When h-BN in P6_3/mmc, No. 194 is calculated with HSE06, the theoretical least direct gap is 6.02 eV. As measured, BN (hexagonal (layered), P63/mmc) has a smallest direct gap of 6.42 eV (film, 300 K, photocurrent excitation spectroscopy). We ran HSE06 on PbCu2SiS4 in Ama2, No. 40 and found that its theoretical least direct gap is 2.35 eV, its theoretical band gap with spin-orbit coupling is 1.58 eV, its density is 5.00 g/cm³ and its energy above competing phases is 11 meV/atom. Experimentally, PbCu2SiS4 (α, trigonal) has a band gap of 1.69 eV and a density of 5.0664 g/cm³ (calculated from X-ray cell). When Cs2NaAlAs2 in Ibam, No. 72 is calculated with HSE06, the theoretical least direct gap is 2.29 eV and the theoretical band gap with spin-orbit coupling is 2.07 eV. We ran HSE06 on Sr4YBiSe4 in I4/m, No. 87 and found that its theoretical least direct gap is 1.73 eV and its theoretical band gap with spin-orbit coupling is 1.17 eV. When YTeCl in Pnma, No. 62 is calculated with HSE06, the theoretical least direct gap is 2.46 eV. We ran HSE06 on Li2Bi2GaO5(OH)5 in P1, No. 1 and found that its theoretical least direct gap is 3.19 eV. We ran HSE06 on Ag2CdGeS4 in Pna2_1, No. 33 and found that its theoretical least direct gap is 2.04 eV and its theoretical band gap with spin-orbit coupling is 2.02 eV. As measured, it has a band gap of 2.32 eV (UV/vis/NIR diffuse reflectance) and a band gap of 2.32 eV (orthorhombic, Pna2_1). When Gd2O3 in P6_3mc, No. 186 is calculated with HSE06, the theoretical least direct gap is 5.28 eV. When Gd2O3 (C2/m) is measured, the optical gap is 5.1 eV (roughly, at an unstated temperature, by electron energy-loss spectroscopy, on a thinned polycrystal). When Mg2C3 in C2/m, No. 12 is calculated with HSE06, the theoretical least direct gap is 3.10 eV. We ran HSE06+D3 on ordered BeGe0.5Si0.5P2 in I-42m, No. 121 and found that its theoretical least direct gap is 1.82 eV, its theoretical band gap with spin-orbit coupling is 1.15 eV, its density is 3.08 g/cm³ and its energy above competing phases is 3 meV/atom. We ran HSE06 on RaSiN2 in Cmce, No. 64 and found that its theoretical least direct gap is 4.01 eV. We ran HSE06 on ZnGaIO6 in P321, No. 150 and found that its theoretical least direct gap is 3.04 eV and its theoretical band gap with spin-orbit coupling is 3.04 eV. When PdSeS in P21/c is calculated with HSE06, the theoretical least direct gap is 1.57 eV. Experimentally, PdSeS (alloy, Pbca) has a band gap of 0.65 eV. When anti-bixbyite Mg3As2 is calculated with HSE06, the theoretical least direct gap is 2.04 eV. In experiments on it, the band gap is 2.6 eV (cubic). When BeGeN2 in I-42d is calculated with HSE06, the theoretical least direct gap is 4.53 eV, the theoretical band gap with spin-orbit coupling is 4.45 eV, the density is 4.99 g/cm³ and the energy above competing phases is 6 meV/atom. Experimentally, BeGeN2 (Pmc21) has a band gap of 4.9 eV (powder, diffuse reflectance). We ran HSE06 on Ba2CuUO6 in I4/m, No. 87 and found that its theoretical least direct gap is 3.16 eV.